DFT results

Compound	Space group	System	Theory	Remark	Result	measured
CrLa2O6	C2/c	(001)-oriented surface, film thickness 4.0 Å	HISS+SOC	-	calculated electronic band gap 4.6 eV	bulk CrLa2O6 (C2/c): band gap 2.39 eV (powder, diffuse reflectance absorption edge)
SnZnRhIr	F-43m	(110)-oriented surface, film thickness 4.4 Å	DFT (r2SCAN)	doubtful	density of states within about 0.2 eV of the Fermi energy 0.607 states/eV per atom	-